Calculated properties

Within r2SCAN meta-GGA, Ru substituting for Rh in MnRhP (P31m) (1 in 9) is found to have a substitution energy of 0.26 eV.
Within r2SCAN+SOC, Ti2Sn (I4/mmm) is found to have an electronic DOS in a window of about ±0.2 eV centered on the Fermi energy of 1.070 states/eV per atom and an average Fermi velocity of 1.849 10⁵ m/s.
Within r2SCAN+rVV10, the (0001) surface of Ni3Fe (P63/mmc) (6.0 Å film) is found to have a net spin moment of 1.33 μ_B/atom.
Within DFT (PBEsol), La4Pt3AuGe8 (Cm) (remark: doubtful) is found to have an electronic DOS in a window of about ±0.4 eV centered on the Fermi energy of 0.364 states/eV per atom.
Within SOGGA, VWMoMn (F-43m) is found to have a computed HOMO-LUMO gap of 0.000 eV.
Within vdW-DF2, Ti4Pt5Zn(101) (P4/mmm) (11.1 Å film) (remark: doubtful: it includes the strain energy of another functional's geometry) is found to have a surface energy σ of 1.32 J/m^2.
A neutral missing Ge atom in MnGaGe (I4/mmm) (30-atom cell, from the pure elements) was studied in DFT (PBEsol), where its defect formation energy equals 1.64 eV.
Within HISS, Ir substituting for As (3-fold site) in As2Se3 (C2/m) (1 in 12) is found to have a computed largest Eg near the Fermi energy of 1.242 eV and a computed HOMO-LUMO gap of 1.242 eV. In experiments on undoped As2Se3 (amorphous), the optical gap is 1.76 eV (Tauc plot).
Ir substituting for Co in CoAlSi (F-43m) (1 in 8) was studied in DFT (PBEsol), where its electronic DOS in a window of about ±0.4 eV centered on the Fermi energy equals 0.614 states/eV per atom.
V3N2(0001) (R-3c) (4.7 Å film) was studied in DFT (PBEsol), where its workfunction equals 5.22 eV.
A sheet of Bi2SbGaTe6 (Pm) (1 layer) was studied in r2SCAN+rVV10+SOC (remark: doubtful), where its conduction band minimum below the vacuum level equals 4.88 eV.
FePt2(101) (I4/mmm) (13.2 Å film) was studied in HSE06 hybrid DFT, where its workfunction equals 4.74 eV.
ScHfRhCo (F-43m) was studied in r2SCAN meta-GGA, where its a-axis lattice constant equals 6.408 Å, its calculated density equals 9.726 g/cm3, its nearest-neighbor distance averaged over all atoms equals 2.775 Å and its minimum atomic pair distance r_min equals 2.775 Å.
Within DFT-LDA, a (100) film of CuAsSe2 (about 8 Å thick (on the ordered crystal's own axes), with Bi for the outermost As) is found to have a conduction band minimum below the vacuum level of 4.29 eV.
ordered Hf0.5Ti0.5Se2 (Pc) was studied in MS0 (remark: doubtful: it includes the strain energy of another functional's geometry), where its E_form equals -1.07 eV/atom.
Within Stillinger-Weber (force field), Hg3Se2Te(010) (Cc) (6.7 Å film) is found to have a surface energy σ of 0.48 J/m^2.
BaCoAuP(100) (P4/nmm) (7.6 Å film) was studied in HSE06 hybrid DFT (remark: doubtful: a missing or small moment may come from starting with too little spin, or none), where its largest atomic spin magnetic moment equals 0.000 μ_B.
Hf2Ti2BiSb (I4mm) was studied in r2SCAN meta-GGA, where its a-axis lattice constant equals 3.992 Å and its lattice parameter c equals 15.61 Å.
Ti2Te3(100) (C2/m) (6.0 Å film) was studied in DFT (PBEsol), where its electronic DOS in a window of about ±0.2 eV centered on the Fermi energy equals 0.997 states/eV per atom.
ordered PbS0.5Se0.5 (I41/amd) was studied in LAK, where its computed energy gap equals 1.02 eV. Measurements on PbS0.5Se0.5 (alloy, Fm-3m) find a band gap of 0.33 eV (300 K).
Within HISS, MgScPt (Pnma) is found to have a computed energy gap of 0.00 eV.
Within PET-MAD-S 1.6 (machine-learned potential), Cu3AgAl3 (P1) is found to have a V/N of 13.8 Å3/atom.
Within r2SCAN meta-GGA, neutral Ir on the Co site in W2IrCo (P4/mmm) (32-atom cell, from the pure elements) is found to have a defect formation energy of -0.82 eV.
Within DFT (PBEsol), Ag substituting for Pt in FrPtF6 (R-3m) (1 in 4) is found to have an a-axis lattice constant of 5.745 Å, a lattice parameter c of 15.85 Å, an average distance from the impurity site to the 6 nearest atoms of 1.897 Å and a relative change in volume per atom of 0.177 %.